DFT results

[SevenNet-0 (machine-learned potential)] L10 GaTi, biaxial ε∥ = +1.6%, (001) plane (remark: without LO-TO splitting): highest optical phonon frequency at Γ = 199 cm^-1
[PET-OMat-S+D3(BJ) (machine-learned potential)] trigonal Te, ε_[1-100] = -3%, uniaxial (remark: without LO-TO splitting): highest optical phonon frequency at Γ = 135 cm^-1 [expt.: unstrained Te (P3221): highest zone-centre phonon 141 cm⁻¹ (Raman at room temperature)]
[DFT (PBEsol)] hcp Rh (space group #194), under 1.5 GPa (remark: without LO-TO splitting): highest optical phonon frequency at Γ = 258 cm^-1
[DFT (PBEsol)] AlScO3 (space group #8) (remark: without LO-TO splitting): highest optical phonon frequency at Γ = 837 cm^-1
[PET-OMAD-S (machine-learned potential)] ZrTiO4 (space group Cmmm), +3% shear strain between [100] and [010] (remark: without LO-TO splitting): highest optical phonon frequency at Γ = 771 cm^-1 [expt.: unstrained ZrTiO4 (alloy, Pbcn): highest zone-centre phonon 799 cm⁻¹ (Raman spectroscopy)]
[PET-OMAD-S (machine-learned potential)] NiAs-type BiNi, ε_[0001] = +2%, uniaxial (remark: without LO-TO splitting): highest optical phonon frequency at Γ = 192 cm^-1
[PET-OMat-S (machine-learned potential)] Sn4Co3Au (space group #12) (remark: without LO-TO splitting): highest optical phonon frequency at Γ = 220 cm^-1
[GFN1-xTB (tight binding)] CaF2-type NiSi2, biaxial ε∥ = -1.5%, (001) plane (remark: without LO-TO splitting): highest optical phonon frequency at Γ = 204 cm^-1
[GFN1-xTB (tight binding)] ordered Ge0.625Si0.375 (space group #156), ε_[1-100] = +3.6%, uniaxial (remark: without LO-TO splitting): highest optical phonon frequency at Γ = 413 cm^-1
[r2SCAN meta-GGA] AlScY2O6 (space group #187), biaxial ε∥ = +0.5%, (0001) plane (remark: without LO-TO splitting): highest optical phonon frequency at Γ = 854 cm^-1
[revPBE] C, freestanding sheet, uniaxially strained in-plane by -1%, normal to a shortest lattice vector (remark: doubtful: the k-mesh, or the interpolation on it, may be too coarse; without LO-TO splitting): highest optical phonon frequency at Γ = 1586 cm^-1
[PET-OMat-S (machine-learned potential)] Ni2Co2SiGe3 (space group #6) (remark: without LO-TO splitting): highest optical phonon frequency at Γ = 372 cm^-1
[PET-OMat-S (machine-learned potential)] NiAgZr2 (space group #123) (remark: without LO-TO splitting): highest optical phonon frequency at Γ = 171 cm^-1
[PW91] AlBAs2 (space group #160), ε_[0001] = +3%, uniaxial (remark: without LO-TO splitting): highest optical phonon frequency at Γ = 587 cm^-1
[DFT (PBE)] Ti2CaPbO6 (space group #121) (remark: without LO-TO splitting): highest optical phonon frequency at Γ = 773 cm^-1
[PET-OMat-S (machine-learned potential)] Pd3CuSn4 (space group P-3m1), on the lattice of Au3CuSn4 (remark: without LO-TO splitting): highest optical phonon frequency at Γ = 189 cm^-1
[PET-OMAD-S (machine-learned potential)] MoNbSi4 (space group #67) (remark: without LO-TO splitting): highest optical phonon frequency at Γ = 381 cm^-1
[PET-OMat-S (machine-learned potential)] GaIn2As3 (space group #119) (remark: without LO-TO splitting): highest optical phonon frequency at Γ = 229 cm^-1
[MACE-MPA-0 (machine-learned potential)] GaIn3NAs3 (space group #25) (remark: without LO-TO splitting): highest optical phonon frequency at Γ = 380 cm^-1
[r2SCAN meta-GGA] ZnCdMgO3 (space group #156) (remark: without LO-TO splitting): highest optical phonon frequency at Γ = 633 cm^-1
[DFT (PBE)] B1 BaS (remark: without LO-TO splitting): highest optical phonon frequency at Γ = 136 cm^-1 [expt.: highest zone-centre phonon 150 cm⁻¹ (infrared reflection TO mode)]
[PET-MAD-S 1.6 (machine-learned potential)] TaCu3As2I2 (space group #35) (remark: without LO-TO splitting): highest optical phonon frequency at Γ = 282 cm^-1
[GFN1-xTB (tight binding)] zincblende InN, -3% biaxial (001) strain at constant perpendicular cell length (remark: without LO-TO splitting): highest optical phonon frequency at Γ = 457 cm^-1 [expt.: InN (F-43m): highest zone-centre phonon 457 cm⁻¹ (film, Raman scattering)]
[Stillinger-Weber (force field)] zincblende GaN (space group #216), ε_[111] = +0.5%, uniaxial (remark: without LO-TO splitting): highest optical phonon frequency at Γ = 865 cm^-1 [expt.: unstrained GaN (F-43m): highest zone-centre phonon 552 cm⁻¹]